Computed values

[r2SCAN] tetragonal Au₂Si₂Sr [I4/mmm]: phonon energy below which half of the resistivity at 77 K lies = 6.9 meV
[r2SCAN] monoclinic As₂Ta [C2/m]: mean on site force constant (Ta) = 283 N/m, mean on site force constant (As) = 177 N/m
[r2SCAN] tetragonal CdGe₂P₄Zn [I4̄] (remark: without LO-TO splitting): highest zone-center phonon frequency = 392 cm-1
[r2SCAN] cinnabar (HgS): refractive indices for light polarised (across c) = 2.659, refractive indices for light polarised (along c) = 2.965; vs lab value: refractive index 2.885 (trigonal, class 32, at 633 nm, in the basal plane), refractive index 2.8522 (at 10000 nm, along c, 295 K)